Crystal & Symmetry & Case & lab value & Theory & Remark & Result \\
\hline
RbMgAsBr$_6$ & P312, trigonal & - & - & r2SCAN & doubtful & hole effective mass (harmonic mean over directions) 5.725 m₀ \\
Ir-Ag-Cu-Al compound IrAg$_2$CuAl$_4$ & P3m1, trigonal & uniaxial strain ∥ [11$\bar{2}$0]: +0.8% & - & OFR2 & - & N(E) within ~0.2 eV of E$_F$ 0.236 states/eV per atom \\
B2 NiMn & Pm-3m & - & - & PBEsol & without LO-TO splitting & maximum zone-center phonon frequency (no LO-TO splitting) 259 cm⁻¹ \\
VCo2Al & Fm-3m & - & saturation moment per atom = 0.412 μB (L2_1/B2, partial B2 disorder) & r2SCAN & - & magnetization M 0.50 Bohr magnetons per atom \\
Ag$_2$SiSe$_3$ & Imm2, orthorhombic & - & - & LDA & - & N(E) within ~0.2 eV of E$_F$ 0.101 states/eV per atom \\
LiSrSb (lithium strontium antimonide) & P4/nmm, tetragonal & - & - & GAM & doubtful & conduction-band effective mass 0.49 m₀ \\
AcLuS$_3$ (actinium lutetium sulfide) & Cmcm, orthorhombic & fixed AcLuSe$_3$ cell & - & HSE06 & - & calculated bandgap 2.13 eV \\
AuInBi & P63mc & - & - & PET-OMat-S (machine-learned potential) & - & formation energy per atom -0.09 eV atom⁻¹ \\
Na$_2$ScO$_6$Cl & R$\bar{3}$, rhombohedral & - & - & PBEsol & - & calculated E$_g$ (direct) 1.128 eV \\
Rb4Ta3NbO12 & Im-3m & - & - & r2SCAN & - & min. optical phonon freq. at Γ (imag. as negative) -181.8 cm⁻¹; mean high-frequency relative permittivity 5.366; zero-frequency electronic refractive index (directional average) 2.316; n$_e$ − n$_o$ 0.000 \\
zinc-blende AlAs & - & under biaxial strain of +2% in the (111) plane & - & r2SCAN & - & strain-induced change in total energy 9.488 meV atom⁻¹; mean in-plane normal stress in the tension-positive convention 3.221 GPa \\
h-WO$_3$ & P6/mmm, hexagonal & - & WO3 (hexagonal, P6/mmm): band gap = 2.74 eV (nanostructure, UV-vis diffuse reflectance) & LDA & - & calculated bandgap 0.43 eV \\
V$_4$SiC$_2$S & P$\bar{6}$m2, hexagonal & - & - & rSCAN & - & volume per atom 11.3 Å³/atom \\
Ru3Rh & P63/mmc & - & - & PET-OMat-S (machine-learned potential) & - & volume per atom 13.8 Å³/atom \\
Ac$_2$O$_3$ (actinium oxide) & P$\bar{3}$m1, trigonal & - & - & r2SCAN & - & mean high-frequency relative permittivity 4.188; zero-frequency electronic refractive index (directional average) 2.046; n$_e$ − n$_o$ 0.011 \\
CsVN$_2$ (cesium vanadium nitride) & Fd$\bar{3}$m, cubic & - & - & PET-OMAD-S (machine-learned potential) & - & volume per atom 17.7 Å³/atom \\
B1 CaTe & - & biaxially strained by -3.6% in the (001) plane, cell otherwise fixed & unstrained CaTe (Fm-3m): optical gap = 4.1 eV & GW (G₀W₀@PBE) & - & calculated bandgap 2.43 eV \\
Rb$_3$CuI$_2$ (rubidium copper iodide) & Immm, orthorhombic & - & - & PET-MAD-S 1.6 (machine-learned potential) & - & min. optical phonon freq. at Γ (imag. as negative) 26.57 cm⁻¹ \\
RbAgSeTe$_2$ & C2/c, monoclinic & - & - & LDA & - & N(E) within ~0.2 eV of E$_F$ 0.227 states/eV per atom \\
Ni-Au-Ag-In compound NiAu$_2$AgIn & P3m1, trigonal & - & - & PBEsol+SOC & - & N(E) within ~0.2 eV of E$_F$ 0.509 states/eV per atom \\
Sc$_5$AlN$_6$ (scandium aluminum nitride) & Pmmm, orthorhombic & - & - & r2SCAN & doubtful & conduction-band effective mass 0.29 m₀ \\
InGa$_4$Sb$_5$ (indium gallium antimonide) & R3m, rhombohedral & biaxially strained by +2.4% in the (0001) plane, cell otherwise fixed & - & PBEsol & - & min. optical phonon freq. at Γ (imag. as negative) 29.19 cm⁻¹ \\
Zn3Si5 & R-3m & - & - & r2SCAN & - & volumetric mass density 4.382 g/cm³; mean nearest-neighbour distance 2.559 angstrom; cell length a 6.511 angstrom; lattice constant c 10.42 angstrom; Si-site bond length averaged over the 6 nearest neighbours 2.559 angstrom \\
Ta$_2$ZrC$_2$Si & I4mm, tetragonal & - & - & PET-MAD-S 1.6 (machine-learned potential) & without LO-TO splitting & maximum zone-center phonon frequency (no LO-TO splitting) 664 cm⁻¹ \\